| compound | symmetry | lab value | method | result |
|---|---|---|---|---|
| ThC | P63/mmc | ThC (Fm-3m): formation enthalpy = -29.6 kcal/mol, or -0.642 eV/atom (298.15 K, combustion calorimetry) | DFT-r2SCAN | formation energy from the elements -0.30 eV atom⁻¹ |
| ZrNF | R$\bar{3}$m, no. 166 | - | r²SCAN+rVV10 | modulus of rigidity 76 GPa; Young's modulus 201 GPa |
| Ni$_5$Pa (11$\bar{2}$1) surface | P6/mmm, no. 191 | - | DFT-r2SCAN | surface energy 2.17 J m⁻² |
| SnGe$_9$ (130) surface | I$\bar{4}$, no. 82 | - | r²SCAN+rVV10 | surface energy 1.25 J m⁻² |
| YBiO4 | C2/c | - | HSE06+D3 | cell volume per atom 12.7 Å^3/atom |
| Ac$_5$Si$_3$ | I4/mcm, no. 140 | - | DFT-r2SCAN | cell volume per atom 32.4 Å^3/atom |
| Nb2CTeSe | P321 | - | r²SCAN+rVV10 | interlayer sliding barrier 0.12 meV/Å²; interlayer slip barrier (harder-to-shear interface if there are two) 0.21 meV/Å² |
| L12 MgAg3 | Pm-3m | - | DFT-r2SCAN | mass per unit volume 8.27 g cm⁻³; energy above the convex hull of competing phases 5 meV atom⁻¹; cohesive energy E$_c$ 2.70 eV atom⁻¹; density of states at the Fermi energy 0.28 per eV per atom |
| ThCoGa | C2/m | - | DFT-r2SCAN | formation energy from the elements -0.47 eV atom⁻¹ |
| CuKS | Pnma, no. 62 | - | DFT-r2SCAN | magnetic moment 0.00 μB/atom |
| Fe$_2$CaAs$_2$ (001) surface | I4/mmm, no. 139 | work function = 2.7 eV (122-type iron arsenide, (001) face, photoemission spectroscopy) | DFT-r2SCAN | workfunction 1.77 eV |
| GaRbPo$_2$ | I4/mcm, no. 140 | - | DFT-HSE06 | calculated E$_g$ 1.13 eV |